Calculated properties

r2SCAN predicts that Ca4Sn2S3O5 (Pm) ((001) biaxial strain, ε = -1%) has an atomic volume of 17.3 Å³ per atom.
r2SCAN gives WV2C (Cmcm) ([100] axis strained uniaxially by +1%) an atomic volume of 11.3 Å³ per atom.
r2SCAN predicts that ordered Sn0.1Ge0.1Si0.8 (Imm2) has an atomic volume of 21.6 Å³ per atom.
PBEsol gives Ba3CaSn2O9 (P-3m1) an atomic volume of 15.1 Å³ per atom.
r2SCAN gives Y3O4Br (P4/mmm) an atomic volume of 17.2 Å³ per atom.
PBEsol predicts that cubic Laves phase LaOs2 has an atomic volume of 18.7 Å³ per atom. Measurements on it find a volume of 19.29 Å³/atom (diffraction).
HSE06 predicts that Pt2Fe5Pd3 (P2/m) has an atomic volume of 14.3 Å³ per atom.
r2SCAN gives Zr8W (I4/mmm) ((001) biaxial strain, ε = -0.5%) an atomic volume of 22.1 Å³ per atom.
LDA gives fcc nickel an atomic volume of 10.0 Å³ per atom. Measurements on it find a volume of 10.94 Å³/atom (diffraction).
r2SCAN gives TiVGe4 (F222) an atomic volume of 15.1 Å³ per atom.
PBEsol predicts that MoRu6 (C2/m) (-0.8% biaxial strain in the (001) plane) has an atomic volume of 13.5 Å³ per atom.
SCAN+rVV10 gives ZrTa6Nb2 (P-3m1) an atomic volume of 18.0 Å³ per atom.